Calculations on BiNbHf2 (space group P4/mmm) with r²SCAN yield a permittivity at 633 nm (ε1) of 6.3 and a permittivity at 633 nm (ε2) of 23.
With r²SCAN, we obtain for Zn8Pt2Ir (space group Immm) an interband ε2 (0.5 eV) of 57, an interband ε2 (0.75 eV) of 38, an interband ε2 (1 eV) of 23, an interband ε2 (1.25 eV) of 19, an interband ε2 (1.5 eV) of 19 and an interband ε2 (2 eV) of 17.
With r²SCAN, we obtain for AlRu6Si5 (space group Immm) a colour CIELAB (L*) of 68, a colour CIELAB (a*) of -1, a colour CIELAB (b*) of -3 and a colour CIELAB (C*) of 3.
Calculations on Ti5HfC5 (space group C2/m) with r²SCAN yield an elastic constant (C46) of -1.0 GPa.
With r²SCAN, we obtain for Ag4Mg3 (space group I4/mmm) an interband ε2 (0.5 eV) of 52, an interband ε2 (0.75 eV) of 29, an interband ε2 (1 eV) of 22, an interband ε2 (1.25 eV) of 13, an interband ε2 (1.5 eV) of 7.9 and an interband ε2 (2 eV) of 4.2.
With r²SCAN+rVV10, we obtain for C18H10N2SSe (space group Pmn21) a formation energy of 0.09 eV/atom.
Calculations on La3NiBi (space group Pnma) with r²SCAN+rVV10 yield a states at the Fermi level of 0.30 per eV per atom.
With r²SCAN, we obtain for In2CaSi2O8 (space group P21/c) a bulk modulus of 81 GPa.
Calculations on Al3RuGd2 (space group P63/mmc) with r²SCAN yield a reflectance (450 nm) of 50 %, a reflectance (550 nm) of 55 %, a reflectance (633 nm) of 54 % and a reflectance (650 nm) of 54 %.
With HSE06, we obtain for Y4PtSeS2 (space group P2/m) a computed band gap with spin-orbit coupling of 0.00 eV.
With r²SCAN, we obtain for Au7Pd3 (space group C2/m) a mean Bader basin volume (Pd) of 15.3 Å³ and a mean Bader basin volume (Au) of 17.3 Å³.
Calculations on double perovskite ReYBa2O6 with r²SCAN yield a volume of 14.7 Å³/atom. In the lab, ReYBa2O6 (P21/c) shows a volume of 14.68 Å³/atom (diffraction).
Calculations on Fe4NbHf3 (space group P4/mmm) with r²SCAN yield a plasma frequency of 3.29 eV, a rms Fermi velocity of 3.55 ×10⁵ m/s, a resistivity times mean free path of 17.6 ×10⁻¹⁶ Ω m², a lowest plasma frequency of 3.23 eV, a highest plasma frequency of 3.31 eV and a resistivity times mean free path along best axis of 17.3 ×10⁻¹⁶ Ω m².
Calculations on Mg3Pt12Al (space group P4/mmm) with r²SCAN yield a plasma frequency of 5.20 eV, a rms Fermi velocity of 4.36 ×10⁵ m/s, a resistivity times mean free path of 8.74 ×10⁻¹⁶ Ω m², a lowest plasma frequency of 4.45 eV, a highest plasma frequency of 5.54 eV and a resistivity times mean free path along best axis of 7.75 ×10⁻¹⁶ Ω m².
With r²SCAN, we obtain for GaY2Si3 (space group Imm2) a states at the Fermi level per eV per atom of its element (Y 4d) of 0.44, a states at the Fermi level per eV per atom of its element (Ga 4s) of 0.081, a states at the Fermi level per eV per atom of its element (Ga 4p) of 0.17 and a states at the Fermi level per eV per atom of its element (Si 3p) of 0.17.
Calculations on VNpCsI6 (space group P312) with HSE06 yield a sizes of the largest moments within atomic spheres (Np) of 3.85 μB and a sizes of the largest moments within atomic spheres (V) of 2.70 μB.
With r²SCAN+rVV10, we obtain for PdLiCl4 (space group P21/c) an electron mass (along a) of 8.8 m_e, an electron mass (along b) of 8.8 m_e and an electron mass (normal to the ab plane) of 21 m_e.
With r²SCAN, we obtain for Ga2Au7AgSb2 (space group I4/mmm) an interband ε2 (0.5 eV) of 96, an interband ε2 (0.75 eV) of 65, an interband ε2 (1 eV) of 52, an interband ε2 (1.25 eV) of 39, an interband ε2 (1.5 eV) of 30 and an interband ε2 (2 eV) of 16.
Calculations on SrFeRhGe2 (space group I-4m2) with r²SCAN yield a computed band gap of 0.00 eV.
Calculations on PuInRb2O6 (space group Fm-3m) with HSE06 yield a computed least direct gap of 2.62 eV.
Calculations on Nb3SeBr6Cl (space group P3m1) with r²SCAN+rVV10 shifted to the HSE06 gap yield a refractive index at 589 nm (across c) of 2.46 and a refractive index at 589 nm (along c) of 3.01.
With r²SCAN, we obtain for ScY (space group C2/m) a mean Bader charge (Y) of 0.52 e.
With r²SCAN+rVV10, we obtain for Rb3HI2 (space group P-3m1) an electron mass (in the ab plane) of 0.49 m_e and an electron mass (along c) of 0.37 m_e.
With r²SCAN, we obtain for Zr4Rh3Ir (space group I4/mmm) a volume of 17.7 Å³/atom.
Calculations on TaNb6Ga (space group Pm-3) with r²SCAN yield a plasma frequency of 3.03 eV, a rms Fermi velocity of 2.98 ×10⁵ m/s and a resistivity times mean free path of 17.0 ×10⁻¹⁶ Ω m².
Calculations on Al2Ir2Ca (space group P4/mbm) with r²SCAN yield a reflectance (450 nm) of 40 %, a reflectance (550 nm) of 42 %, a reflectance (633 nm) of 50 % and a reflectance (650 nm) of 51 %.
With r²SCAN, we obtain for Rh2Y3Ge4 (space group C2/m) a states at the Fermi level per eV per atom of its element (Y 4d) of 0.76, a states at the Fermi level per eV per atom of its element (Rh 4d) of 0.52, a states at the Fermi level per eV per atom of its element (Ge 4s) of 0.023 and a states at the Fermi level per eV per atom of its element (Ge 4p) of 0.24.
Calculations on In2IrLa3 (space group Cmmm) with r²SCAN yield a plasma frequency of 3.47 eV, a rms Fermi velocity of 3.87 ×10⁵ m/s, a resistivity times mean free path of 17.3 ×10⁻¹⁶ Ω m², a lowest plasma frequency of 2.46 eV, a highest plasma frequency of 4.64 eV and a resistivity times mean free path along best axis of 10.6 ×10⁻¹⁶ Ω m².
With r²SCAN, we obtain for Zn2PdBa (space group Cmcm) a width of hyperbolic range of 0.00 eV and a mean interband ε2 from 800 to 2500 nm of 32.
Calculations on RbLiMgB4H16 (space group Aea2) with r²SCAN yield a mean Bader charge (Rb) of 0.89 e, a mean Bader charge (Li) of 0.91 e, a mean Bader charge (Mg) of 1.72 e, a mean Bader charge (B) of 1.79 e and a mean Bader charge (H) of -0.67 e.
With r²SCAN+rVV10, we obtain for Tl2AgBaBr5 (space group Cmc21) an energy above hull of 40 meV/atom, a cohesive energy of 3.29 eV/atom, a density of 6.10 g/cm³ and a formation energy with spin-orbit coupling of -1.302 eV/atom.
With r²SCAN+rVV10, we obtain for CuSbTe (space group C2/m) an elastic constant (C46) of 0.6 GPa.